Computed values

formula; space group; case; measured; method; remark; highest-frequency Γ mode without LO–TO splitting [cm^-1]
Al1 Ca1 Pd1 Si2; I-4m2, No. 119; (100)-plane biaxial strain: +3.6%; -; GGA-PBEsol; without LO-TO splitting; 391
Lu1 Pb1; Cmcm, No. 63; -; -; PET-MAD-S 1.6 (machine-learned potential); without LO-TO splitting; 125
Cs2HgF5; P4/mmm; -; -; HSE12; without LO-TO splitting; 452
2H-TaS2; P63/mmc; +1.5% biaxial strain in the (0001) plane; unstrained TaS2 (2H, P63/mmc): highest zone-centre phonon 404 cm⁻¹ (single crystal, 300 K, Raman spectroscopy); r2SCAN+D3(BJ); without LO-TO splitting; 403
Al1 Cu1; P6/mmm, No. 191; -1.2% strain applied along the [1-100] axis; -; EAM (force field); without LO-TO splitting; 377
Mg4 O5 Zn1; R-3m, No. 166; -; -; GGA-PBEsol; without LO-TO splitting; 666
Al2 P1 Sb1; Pmc21, No. 26; at p = 2 GPa; -; r²SCAN; without LO-TO splitting; 439
Au2 Cs3 K1 P2; Pm, No. 6; in the unit cell of Cs3KAg2P2; -; r²SCAN; without LO-TO splitting; 303
SrCrF6; P312; -; -; r²SCAN; without LO-TO splitting; 623
C40 TiSi2; -; -; -; HSE06; without LO-TO splitting; 398
Sr2ZrTiO6; C2/m; -0.8% biaxial strain in the (001) plane; -; r²SCAN; without LO-TO splitting; 827
Ag1 K1 Pd1 Sr1; Amm2, No. 38; -; -; SevenNet-l3i5 (machine-learned potential); without LO-TO splitting; 140
PbMgSnSe3; Imm2; -; -; MACE-MPA-0 (machine-learned potential); without LO-TO splitting; 193
Al1 Cu2 Ni2; I4/mmm, No. 139; under biaxial strain of +2% in the (001) plane, other dimensions fixed; -; EAM (force field); without LO-TO splitting; 262
WRu2Ni; I4/mmm; -; -; r²SCAN; without LO-TO splitting; 216
Cu2B2S3Se; C2; -1% biaxial strain in the (001) plane; -; GGA-PBEsol; without LO-TO splitting; 663
YCu2GeSi; I4mm; -; -; GGA-PBEsol; without LO-TO splitting; 386
Ca3 N2; P-3m1, No. 164; -; -; r²SCAN; without LO-TO splitting; 418
chalcopyrite CuTlTe2; -; -; -; LDA; without LO-TO splitting; 201
Cu2 Ga1 O4 Sc1; P-3m1, No. 164; -; -; r²SCAN; without LO-TO splitting; 753
AsVO4; I41/amd; -; -; SevenNet-l3i5 (machine-learned potential); without LO-TO splitting; 868
Ag1 In2 P1 Se2; I-4m2, No. 119; (001)-plane biaxial strain: +1%; -; r²SCAN; without LO-TO splitting; 307
InSb3STe5; Pm; on the lattice of BiSb3STe5; -; rVV10; without LO-TO splitting; 167
In1 S1; Pnnm, No. 58; (100)-plane biaxial strain: +1%; unstrained In1 S1 (Pnnm): highest zone-centre phonon 317.6 cm⁻¹ (single crystal, 300 K, Raman scattering); r²SCAN; without LO-TO splitting; 333
Al5 P4 Sb1; R3m, No. 160; -; -; r²SCAN; without LO-TO splitting; 468
Ba2VSbO6; Fm-3m; -; -; PET-OMat-S (machine-learned potential); without LO-TO splitting; 735
Ni5GeSi; P4/mmm; -; -; PET-OMat-S (machine-learned potential); without LO-TO splitting; 407
F5 K2 Mo1 O1; I4mm, No. 107; -; -; BEEF-vdW; without LO-TO splitting; 926
L21 ScCu2In; -; -; -; CHGNet 0.3.0 (machine-learned potential); without LO-TO splitting; 148
BaCuIn5; P4/mmm; -; -; MACE-MPA-0 (machine-learned potential); without LO-TO splitting; 126
Hg1 Sn1 Sr1; P63mc, No. 186; +1% strain applied along the [0001] axis; -; GGA-PBEsol; without LO-TO splitting; 137
Tl2AgBiCl6; Fm-3m; -; -; PET-OMAD-S (machine-learned potential); without LO-TO splitting; 292